Simulation summary

At the WC level, Y2CS [R3m] ((11-20) in-plane biaxial strain of -2.25%) shows a calculated electronic band gap of 0.19 eV. At the DFT-PBEsol level, HfTiCN [P2/m] shows an average DOS within approximately ±0.2 eV of the Fermi level of 0.297 states/eV per atom, a G_H of 197.8 GPa, an isotropic Young's modulus in the Voigt–Reuss–Hill (VRH) scheme of 476.4 GPa, a ν_VRH of 0.204, a longitudinal acoustic velocity (polycrystalline average) of 7.384 km s⁻¹ and an isotropic aggregate V_S of 4.501 km s⁻¹. As measured, HfTiCN (alloy, Fm-3m) has a Poisson's ratio of 0.21 (sound velocity).